Calculated properties

r2SCAN predicts that Y2FeCoGe4 (space group C2, no. 5) (+1.5% biaxial strain in the (001) plane) has a lattice parameter a of 9.377 Å, a unit-cell parameter b of 16.72 Å, a unit-cell edge length c of 5.763 Å, a theoretical density of 6.771 g/cm³, an average distance from each atom to its closest neighbor of 2.489 Å and a shortest Fe–neighbor distance in the first coordination shell of 2.255 Å.

r2SCAN gives Pb2Y2ZnW2O12 (space group R-3) (+1% biaxial strain in the (0001) plane) a lattice parameter a of 5.655 Å, a unit-cell edge length c of 26.33 Å, a theoretical density of 8.318 g/cm³, an average distance from each atom to its closest neighbor of 2.040 Å, a shortest Pb–neighbor distance in the first coordination shell of 2.537 Å and a distance from lead to the furthest atom in its first coordination sphere of 2.551 Å.

r2SCAN gives Sc6PAs5 (space group C2/m, no. 12) a lattice parameter a of 6.682 Å, a unit-cell parameter b of 11.58 Å, a unit-cell edge length c of 6.680 Å, a theoretical density of 4.604 g/cm³, an average distance from each atom to its closest neighbor of 2.707 Å and a β (conventional cell) of 109.5 degrees.

r2SCAN predicts that PbCdSnTe3 (space group P3m1, no. 156) has a lattice parameter a of 4.485 Å, a unit-cell edge length c of 10.92 Å, a theoretical density of 7.165 g/cm³ and an average distance from each atom to its closest neighbor of 3.131 Å.

r2SCAN predicts that Pb2CaNAs (space group P4/mmm, no. 123) has a lattice parameter a of 4.986 Å, a unit-cell edge length c of 4.729 Å, a theoretical density of 7.677 g/cm³ and an average distance from each atom to its closest neighbor of 2.630 Å.

r2SCAN gives BaTi2AlO6 (space group Cm, no. 8) (-1% uniaxial strain along [001]) a lattice parameter a of 9.142 Å, a unit-cell parameter b of 5.632 Å, a unit-cell edge length c of 5.258 Å, a theoretical density of 5.322 g/cm³, an average distance from each atom to its closest neighbor of 1.971 Å and a shortest Ba–neighbor distance in the first coordination shell of 2.427 Å.

r2SCAN gives ordered CdS0.8Se0.2 (space group R3m, no. 160) (+0.5% biaxial strain in the (0001) plane) a lattice parameter a of 4.215 Å, a unit-cell edge length c of 51.19 Å, a theoretical density of 4.865 g/cm³, an average distance from each atom to its closest neighbor of 2.559 Å, a shortest S–neighbor distance in the first coordination shell of 2.545 Å and a distance from sulfur to the furthest atom in its first coordination sphere of 2.564 Å.

PBEsol gives BaSrAl4Ge4 (space group Cmmm, no. 65) a lattice parameter a of 6.000 Å, a unit-cell parameter b of 12.29 Å, a unit-cell edge length c of 5.981 Å, a theoretical density of 4.694 g/cm³, an average distance from each atom to its closest neighbor of 2.756 Å and a shortest Ge–neighbor distance in the first coordination shell of 2.602 Å.

r2SCAN gives C2Si3 (space group Imma, no. 74) (at 1.5 GPa) a lattice parameter a of 3.165 Å, a unit-cell parameter b of 3.208 Å, a unit-cell edge length c of 23.99 Å, a theoretical density of 2.952 g/cm³, an average distance from each atom to its closest neighbor of 1.887 Å and a shortest Si–neighbor distance in the first coordination shell of 1.889 Å.

r2SCAN predicts that Ba3ZrTi2O9 (space group Pmm2, no. 25) (at 1.5 GPa) has a lattice parameter a of 4.067 Å, a unit-cell parameter b of 12.07 Å, a unit-cell edge length c of 4.137 Å, a theoretical density of 6.074 g/cm³, an average distance from each atom to its closest neighbor of 2.122 Å and a shortest Zr–neighbor distance in the first coordination shell of 2.033 Å.

r²SCAN+rVV10 gives SnTe2 (space group P63mc, no. 186) (-2% biaxial strain in the (0001) plane) a lattice parameter a of 4.074 Å, a unit-cell edge length c of 13.31 Å, a theoretical density of 6.487 g/cm³, an average distance from each atom to its closest neighbor of 2.947 Å, a shortest Sn–neighbor distance in the first coordination shell of 2.946 Å and a distance from tin to the furthest atom in its first coordination sphere of 2.951 Å.

r2SCAN gives Mn5CoNi (space group R3m, no. 160) (-1% biaxial strain in the (0001) plane) a lattice parameter a of 2.419 Å, a unit-cell edge length c of 42.28 Å, a theoretical density of 9.119 g/cm³, an average distance from each atom to its closest neighbor of 2.411 Å, a shortest Co–neighbor distance in the first coordination shell of 2.401 Å and a distance from cobalt to the furthest atom in its first coordination sphere of 2.480 Å.

r2SCAN predicts that PdCu8 (space group I4/mmm, no. 139) (+2.4% uniaxial strain along [001]) has a lattice parameter a of 7.608 Å, a unit-cell edge length c of 3.720 Å, a theoretical density of 9.482 g/cm³, an average distance from each atom to its closest neighbor of 2.499 Å, a shortest Pd–neighbor distance in the first coordination shell of 2.569 Å and a distance from palladium to the furthest atom in its first coordination sphere of 2.611 Å.

r2SCAN gives AuBiAs (space group P213, no. 198) a lattice parameter a of 6.610 Å, a theoretical density of 11.06 g/cm³ and an average distance from each atom to its closest neighbor of 2.683 Å.

r2SCAN gives GeSi7 (space group I-42m) a lattice parameter a of 5.465 Å, a unit-cell edge length c of 10.93 Å, a theoretical density of 2.739 g/cm³ and an average distance from each atom to its closest neighbor of 2.359 Å.

r2SCAN gives TaNb6WC4 (space group P3m1, no. 156) a lattice parameter a of 3.121 Å, a unit-cell edge length c of 19.70 Å, a theoretical density of 9.691 g/cm³, an average distance from each atom to its closest neighbor of 2.182 Å, a shortest Ta–neighbor distance in the first coordination shell of 2.183 Å and a distance from tantalum to the furthest atom in its first coordination sphere of 2.183 Å.

r2SCAN predicts that In2Al2PAs3 (space group Cmmm, no. 65) (at 8 GPa) has a lattice parameter a of 7.560 Å, a unit-cell parameter b of 10.57 Å, a unit-cell edge length c of 3.747 Å, a theoretical density of 5.983 g/cm³, an average distance from each atom to its closest neighbor of 2.627 Å and a shortest In–neighbor distance in the first coordination shell of 2.605 Å.

HSE06 predicts that Li3SeH (space group Pm-3m, no. 221) (-0.5% biaxial strain in the (111) plane) has a lattice parameter a of 3.906 Å, a theoretical density of 2.809 g/cm³, an average distance from each atom to its closest neighbor of 2.114 Å, a shortest H–neighbor distance in the first coordination shell of 1.953 Å, a distance from hydrogen to the furthest atom in its first coordination sphere of 1.953 Å and a lattice strain perpendicular to the (111) planes of 0.056 %. When unstrained Li3SeH (cubic antiperovskite, Pm-3m) is measured, a = 3.974 Å (300 K, powder XRD).

r2SCAN gives LaNiGa3 (space group I4mm) (-0.75% uniaxial strain along [001]) a lattice parameter a of 4.286 Å, a unit-cell edge length c of 10.15 Å, a theoretical density of 7.244 g/cm³, an average distance from each atom to its closest neighbor of 2.534 Å, a shortest Ga–neighbor distance in the first coordination shell of 2.353 Å and a distance from gallium to the furthest atom in its first coordination sphere of 2.398 Å.

r²SCAN+D3(BJ) gives C10H9NO2 (space group P21) a lattice parameter a of 7.297 Å, a unit-cell edge length c of 13.26 Å, a theoretical density of 1.401 g/cm³, an average distance from each atom to its closest neighbor of 1.149 Å, a β (conventional cell) of 97.99 degrees and a shortest O–neighbor distance in the first coordination shell of 1.211 Å.

r2SCAN predicts that Ta4NbMo5 (space group P4/mmm) has a lattice parameter a of 3.221 Å, a unit-cell edge length c of 16.08 Å, a theoretical density of 12.90 g/cm³ and an average distance from each atom to its closest neighbor of 2.787 Å.

r²SCAN+rVV10 gives OsS2Br12 (space group C2/m) (at 1 GPa) a lattice parameter a of 13.58 Å, a unit-cell parameter b of 11.04 Å, a unit-cell edge length c of 6.126 Å, a theoretical density of 4.637 g/cm³, an average distance from each atom to its closest neighbor of 2.342 Å and a shortest S–neighbor distance in the first coordination shell of 2.196 Å.

r²SCAN+D3(BJ) gives Bi2OS2 (space group P4/nmm, no. 129) a lattice parameter a of 3.945 Å, a unit-cell edge length c of 13.91 Å, a theoretical density of 7.640 g/cm³ and an average distance from each atom to its closest neighbor of 2.497 Å. Experiment gives it a = 3.961, c = 13.802 Å (tetragonal layered, CeOBiS2 type, 300 K, synchrotron powder XRD).

HSE06 predicts that MgCdHg2Se4 (space group Fmm2, no. 42) has a lattice parameter a of 8.664 Å, a unit-cell parameter b of 8.668 Å, a unit-cell edge length c of 12.17 Å, a theoretical density of 6.205 g/cm³ and an average distance from each atom to its closest neighbor of 2.614 Å.

r2SCAN predicts that Sn2BiSbSe5 (space group Cmc21) has a lattice parameter a of 4.112 Å, a unit-cell parameter b of 18.07 Å, a unit-cell edge length c of 14.74 Å, a theoretical density of 5.839 g/cm³ and an average distance from each atom to its closest neighbor of 2.800 Å.

r²SCAN+rVV10 gives HfNbSeTe3 (space group Pm, no. 6) a lattice parameter a of 6.524 Å, a unit-cell parameter b of 3.755 Å, a unit-cell edge length c of 6.713 Å, a theoretical density of 7.403 g/cm³, an average distance from each atom to its closest neighbor of 2.727 Å and a β (conventional cell) of 90.43 degrees.

r2SCAN gives Pd8SbP2 (space group C2/m, no. 12) (+0.75% biaxial strain in the (100) plane) a lattice parameter a of 7.320 Å, a unit-cell parameter b of 10.90 Å, a unit-cell edge length c of 4.421 Å, a theoretical density of 10.09 g/cm³, an average distance from each atom to its closest neighbor of 2.415 Å and a shortest Pd–neighbor distance in the first coordination shell of 2.359 Å.

r2SCAN gives V2MoO8 (space group Cmm2, no. 35) a lattice parameter a of 3.655 Å, a unit-cell parameter b of 19.21 Å, a unit-cell edge length c of 4.074 Å, a theoretical density of 3.783 g/cm³ and an average distance from each atom to its closest neighbor of 1.729 Å. Experiment gives V2MoO8 (Cmm2) a = 3.62, b = 19.4, c = 4.13 Å (diffraction, on the paper's own axes).

PBEsol predicts that VCo4Ga3 (space group Cmcm) (at 2.5 GPa) has a lattice parameter a of 5.612 Å, a unit-cell parameter b of 11.40 Å, a unit-cell edge length c of 5.673 Å, a theoretical density of 9.071 g/cm³, an average distance from each atom to its closest neighbor of 2.433 Å and a shortest V–neighbor distance in the first coordination shell of 2.426 Å.

HSE06 gives hexagonal ZnTe (space group P63mc, no. 186) (-1.5% biaxial strain in the (11-20) plane) a lattice parameter a of 4.298 Å, a unit-cell edge length c of 7.021 Å, a theoretical density of 5.632 g/cm³, an average distance from each atom to its closest neighbor of 2.637 Å, a shortest Te–neighbor distance in the first coordination shell of 2.637 Å and a distance from tellurium to the furthest atom in its first coordination sphere of 2.650 Å. When unstrained ZnTe (cubic, F-43m) is measured, the density is 5.636 g/cm³ (single crystal, 298 K). When unstrained ZnTe (hexagonal high-temperature form, P63mc) is measured, a = 4.31, c = 7.09 Å (high-temperature form, above 430 C).

r2SCAN gives HT-TiPtGe (space group Pnma) a lattice parameter a of 6.405 Å, a unit-cell parameter b of 3.880 Å, a unit-cell edge length c of 7.515 Å, a theoretical density of 11.22 g/cm³ and an average distance from each atom to its closest neighbor of 2.516 Å. As measured, it has a = 6.381, b = 3.891, c = 7.503 Å (on the paper's own axes).

PBEsol gives URuGa5 (space group P4/mmm) (remark: not the ground state) a lattice parameter a of 4.285 Å, a unit-cell edge length c of 6.667 Å, a theoretical density of 9.327 g/cm³ and an average distance from each atom to its closest neighbor of 2.639 Å. Experiment gives it c = 6.8 Å (HoGa5Co type).